{"compound": "SnRb2TeO6", "space_group": "No. 146", "method": "DFT-r2SCAN", "formation energy from the elements [eV/atom]": -1.6}
{"compound": "InBiGeO6", "space_group": "No. 149", "method": "DFT-HSE06", "calculated E_g (direct) [eV]": 2.24}
{"compound": "rubidium hexafluoronickelate(IV) (Rb2NiF6)", "space_group": "No. 225", "method": "DD-r2SCANH with spin-orbit coupling", "calculated band gap [eV]": 8.1}
{"compound": "LaPa3As4", "space_group": "Pm-3m", "system": "(100) surface", "method": "DFT-r2SCAN", "γ_surf [J/m^2]": 0.9}
{"compound": "Mn2KO4", "space_group": "No. 12", "method": "r2SCAN+U", "magnetic moment [μ_B/atom]": 1.0}
{"compound": "Ru3NaCsAs3", "space_group": "No. 99", "method": "DFT-PBEsol", "magnetic moment [μ_B/atom]": 0.0}
{"compound": "AlRh7V8O32", "space_group": "C2/m", "method": "DFT-r2SCAN", "formation energy from the elements [eV/atom]": -2.0}
{"compound": "Pt7UTh2", "space_group": "No. 139", "method": "DFT-r2SCAN", "mean atomic volume [Å3/atom]": 20}
{"compound": "Na5Rb2O2Cl3", "space_group": "No. 139", "method": "DFT-r2SCAN", "D_calc [g/cc]": 2.67, "atomisation energy per atom [eV/atom]": 3.10}
{"compound": "matlockite (lead fluorochloride)", "space_group": "No. 129", "method": "HSE06+D3", "calculated E_g (direct) [eV]": 4.62, "D_calc [g/cc]": 7.29, "energy above the convex hull of competing phases [meV/atom]": -41, "experiment": "optical gap = 4.59 eV (single crystal, transmission edge), density = 7.05 g/cm³ (tetragonal, 298 K)"}
{"compound": "IrRuHoSi2", "space_group": "No. 129", "method": "DFT-r2SCAN", "D_calc [g/cc]": 10.49, "energy above the convex hull of competing phases [meV/atom]": 37, "total density of states (TDOS) at E_F [per eV per atom]": 0.33}
{"compound": "Gd4RuP3", "space_group": "Pm-3m", "method": "DFT-r2SCAN", "remark": "the magnetic order is undecided", "maximum local magnetic moment [μB]": 7.01, "volume magnetization μ_0M [T]": 1.72, "magnitude of the spin polarisation of the Fermi-level density of states [%]": 45}